* KTP-type O5PRbTi: PBE0 computed energy band gap 5.69 eV; vs experiment: optical gap = 3.44 eV (along a, polarized transmission)
* cotunnite-type CaH2 (Pnma): revPBE+D3 unit-cell parameter a 5.768 Å, b-axis lattice constant 3.510 Å, unit-cell parameter c 6.662 Å; vs experiment: a = 5.97, b = 3.602, c = 6.834 Å (150 K, diffraction, on the paper's own axes)
* CoB (Pnma): vdW-DF2 E_form -0.18 eV/atom
* DyNiSb (F-43m): r2SCAN+D4 E_form -1.02 eV/atom
* Ba3Zr2S7 (P42/mnm): RPBE unit-cell parameter a 7.221 Å, unit-cell parameter c 25.714 Å; vs experiment: a = 7.056, c = 25.371 Å (153 K, diffraction)
* theta-Fe4Al13 (C2/m): B3LYP average volume per atom 14.7 A^3/atom
* NbBr5 (P-1): LDA computed energy band gap 1.36 eV; vs experiment: NbBr5 (phase not stated): band gap = 2.0 eV
* L12 LuPt3: PBE unit-cell parameter a 4.084 Å; vs experiment: a = 4.027 Å (diffraction)
* Cs2ZnSn3Se8 (P212121): RPBE (remark: it relaxed far from the starting structure) unit-cell parameter a 8.113 Å, b-axis lattice constant 15.062 Å, unit-cell parameter c 19.380 Å; vs experiment: a = 7.815, b = 12.653, c = 18.375 Å (293 K, diffraction, on the paper's own axes)
* HoNiSb (F-43m): B3LYP (remark: 4f levels left out) computed minimum direct energy gap 1.82 eV
* cubanite (CuFe2S3): HSEsol computed energy band gap 1.77 eV
* Cs2Hg3I8 (Cm): revTPSS (remark: it relaxed far from the starting structure) computed energy band gap 2.09 eV
* La2MgO6Ti (P21/c): r2SCAN0 static dielectric constant 28.5; vs experiment: static permittivity = 27 (ceramic, microwave frequency, sol-gel)
* defect chalcopyrite CdIn2Te4 (I-4): LAK E_form -0.56 eV/atom
* GeIn2Na2S6 (Cc): AM05 unit-cell parameter a 12.115 Å, b-axis lattice constant 8.055 Å, unit-cell parameter c 12.416 Å, beta 108.24 °; vs experiment: a = 12.165, b = 7.821, c = 12.236 Å (single crystal, 293 K, single-crystal X-ray diffraction, on the paper's own axes)
* K2Mo2O7 (P-1): PBE0 E_form -2.08 eV/atom
* tetragonal perovskite BaO3Ti: HSE06+D3 unit-cell parameter a 3.930 Å, unit-cell parameter c 4.012 Å; vs experiment: a = 3.992, c = 4.036 Å (tetragonal, bulk)
* ceria (CeO2): vdW-DF-cx C33 348 GPa, C44 57.8 GPa, C66 57.8 GPa; vs experiment: C44 = 60 GPa (Brillouin scattering)
* B2 ClTl: HSE06 computed energy band gap 2.96 eV; vs experiment: band gap = 3.2 eV (cubic)
* CrCl3 (C2/m): LAK magnetic moment per atom 0.75 μ_B/atom; vs experiment: CrCl3 (rhombohedral low-temperature phase, R-3): saturation moment per atom = 0.75 μB (in a saturating field, 2 K, magnetization)
* chalcopyrite As2GeZn: revTPSS longitudinal sound velocity 4.69 km/s, transverse sound velocity v_t 2.71 km/s, θ_Debye 314 K; vs experiment: transverse speed of sound = 2.73 km/s, Debye temperature = 263 K (from elastic constants)
* alpha-CsCl (Pm-3m): r2SCAN+D3 Γ-point TO mode frequency 101 cm^-1; vs experiment: zone-centre TO phonon = 99 cm⁻¹ (infrared reflectivity oscillator fit)
* cubic BaO3Zr: r2SCAN+D3 average volume per atom 14.8 A^3/atom; vs experiment: volume = 14.73 Å³/atom (diffraction)
* BLiO3Sr (P21/c): PBEsol average volume per atom 11.6 A^3/atom; vs experiment: volume = 11.64 Å³/atom (diffraction)